crystal  space group  case  functional  remark  result  expt.
NbS2  -  sheet  PBE  -  workfunction 5.33 eV  -
Al4S2SeTe  #156  under biaxial strain of +1.5% in the (0001) plane  HSE06  -  calculated E_gap 1.30 eV  -
MoSSe  #156  under biaxial strain of +0.5% in the (0001) plane  PBE+D3(BJ)  -  volume per atom 18.6 A^3/atom  -
CoMn2Pd  #47  -  LDA  not the ground state  mean magnitude of the group velocity on the Fermi surface 2.440 10⁵ m/s; spin polarization around the Fermi energy 0.21 %; maximum site-projected spin moment 2.168 Bohr magnetons  -
CaCdZn2O4  Amm2  +3% biaxial strain in the (010) plane, other dimensions held  PBEsol+SOC  -  mh* (harmonic average over directions) 0.550 m_0  -
MnSb2Se2Te2  -  free-standing 2D crystal  PBE  -  calculated E_gap 0.46 eV  -
As4SSb2Te8  #12  -  r²SCAN+rVV10  -  E_form -0.03 eV/atom  -
Ag2S  #63  under biaxial strain of -1.5% in the (001) plane  LDA  -  calculated lowest direct bandgap 0.932 eV  unstrained Ag2S (P21/c): band gap 0.92 eV (powder, diffuse reflectance spectroscopy)
Cd5Te6Zn  #157  (0001) biaxial strain, ε∥ = +2%, ε⊥ = 0  HSEsol  -  calculated lowest direct bandgap 1.329 eV  -
Ge2HfO8Zr  #21  -  PBE  -  volume per atom 12.7 A^3/atom  -
ErLiSe2  #166  under biaxial strain of -1.2% in the (0001) plane  MACE-MPA-0 (machine-learned potential)  -  E_strain 2.293 meV atom⁻¹; mean in-plane normal stress in the tension-positive convention -1.359 GPa  -
Au3Mn2Ni3  #115  -  PBE  -  calculated density 12.76 g/cm^3; average nearest-neighbor distance 2.672 angstrom; cell parameter a 3.831 angstrom; lattice parameter c 7.776 angstrom; average nearest-neighbor distance at the 12-coordinate Au site 2.738 angstrom  -
GaS2Se2V  #115  (001) biaxial strain, ε∥ = -4.5%, ε⊥ = 0  PBE+D3(BJ)  doubtful  E_strain 26.19 meV atom⁻¹  -
H4MgO4Zn  #12  -  HSE06@PBE  -  calculated E_gap 4.98 eV  -
SrCuZnGe2  I-4m2  -  r²SCAN+rVV10  -  electronic DOS in a window of about ±0.2 eV centered on the Fermi energy 0.211 states/eV per atom  -
M'-O4TaY  #13  (010) biaxial strain, ε∥ = +2.4%, ε⊥ = 0  PBEsol  -  calculated E_gap 3.95 eV  unstrained O4TaY (P2/c): band gap 5.1 eV (powder, absorption edge and luminescence excitation)